How well do first-principles methods describe C4H16B5NO11 (P1)?

Volume. Measurements give 9.50 Å³/atom (120 K, diffraction). Calculations give 9.285 Å³/atom with SevenNet-0+D3(BJ) (machine-learned potential), 9.17 Å³/atom with HSE06+D3 and 9.04 Å³/atom with r2SCAN+rVV10.